Computed values

- Ir2Sb3N (P21): HSE03 computed band gap 0.00 eV
- Fe₃CdN₄ (Pc, No. 7): PBEsol+DMFT computed band gap 0.00 eV
- Sn₃GeTe₄ (P2/c, No. 13): HSE06 computed band gap 0.20 eV
- Sb₂Se₂Te (R3m, No. 160), +1.2% [112̄0]/[0001] shear strain: HSE06+D3 computed band gap 0.65 eV
- BiKBaTe₃ (P2₁/m, No. 11), using the BaAgBiTe₃ cell parameters: HSE06 computed band gap 0.94 eV
- SmAgSe₂ (R3̄m, No. 166), using the NaSmSe₂ cell parameters: r²SCAN computed band gap 0.00 eV
- PbPd₂Sc₂ (P4/mbm, No. 127): HSE06 computed band gap 0.00 eV
- Zn₂Au₂Pb₃P₄ (P3̄m1, No. 164), +3.6% [112̄0]/[0001] shear strain: HSE06 computed band gap 0.00 eV
- Si₂PN₃ (P2₁, No. 4): LDA computed band gap 1.97 eV
- CSe₂ (P4₂/mnm, No. 136), at 0.5 GPa, initial structure P41212: evGW0@r2SCAN computed band gap 4.41 eV
- GaAl2Sb3 (P3m1), P3m1 order with 33% unlike pairs: r2SCAN+D4 computed band gap 0.71 eV
- Ni₂SrP₂ (I4/mmm, No. 139), under biaxial strain of +1.2% in the (110) plane: PBEsol+DMFT computed band gap 0.00 eV [experimental value: unstrained Ni2SrP2 (Immm): band gap 0 eV (a metal, no gap)]
- Ag3AlS4 (I-42m), on the lattice of Cu3AlS4: HSE06 computed band gap 0.00 eV
- WSr₃O₆ (C2/m, No. 12): r2SCAN0 computed band gap 5.48 eV
- Bi₄Zn₅Sr (P3̄m1, No. 164): HSE06 computed band gap 0.00 eV
- MoCrW (P-4m2): BLYP computed band gap 0.00 eV
- chalcopyrite MgSiN₂ (I4̄2d, No. 122), under biaxial strain of +1.2% in the (001) plane: HSE06@PBE computed band gap 4.85 eV [experimental value: unstrained MgSiN2 (wurtzite-type superstructure, orthorhombic, Pna21): band gap 5.6 eV (powder, X-ray absorption and emission spectroscopy)]
- Nb₂C (P3̄m1, No. 164): TPSS computed band gap 0.00 eV [experimental value: NbC0.5 (alloy, orthorhombic): band gap 0 eV (a metal, no gap)]
- ReNiSn (P4/nmm): PBEsol+DMFT computed band gap 0.00 eV
- Ag₃P₁₁ (Cm, No. 8), under biaxial strain of -1.5% in the (001) plane: mTASK computed band gap 1.27 eV
- Nb, +5.4% [110]/[001] shear strain: LDA+SOC computed band gap 0.00 eV [experimental value: unstrained Nb (Im-3m): band gap 0 eV (a metal, no gap)]
- TlInF₆ (R3̄, No. 148): PBEsol computed band gap 2.77 eV
- AgLaSeSO₈ (P3m1, No. 156), under biaxial strain of -1.2% in the (0001) plane: HSE06 computed band gap 4.88 eV
- TiKRbCl₆ (I4̄, No. 82), using the RbKZrCl₆ cell parameters: RS-DDH+SOC computed band gap 5.01 eV
- TiCoScSi₂ (C2/m, No. 12), under biaxial strain of +3% in the (100) plane: SCAN+rVV10 computed band gap 0.00 eV
- Cd₈Te₃Se₅ (Cm, No. 8): HSE06 computed band gap 1.22 eV
- RhHgF₆ (R3̄, No. 148): r²SCAN computed band gap 0.27 eV
- Be₂F₃I (Cm, No. 8), +1% uniaxial deformation along [010]: HSE06+D3 computed band gap 6.05 eV
- Cu₄CaSrO₄ (I4̄m2, No. 119), +4.5% [100]/[001] shear strain: HSE06 (remark: doubtful: the cells may differ in a second way, such as a distortion that only some of them made, so their differences needn't come from the stated change) computed band gap 2.92 eV
- Al₆Si₅ (R3̄c, No. 167): QSGW computed band gap 1.05 eV
- CdAs2 (I4122), -1% biaxial strain in the (110) plane: sX-LDA computed band gap 0.73 eV [experimental value: unstrained CdAs2 (I4122): band gap 1.0 eV (approximate value, crystalline)]
- In₇N₃Sb₂As₂ (P1, No. 1): LAK computed band gap 0.00 eV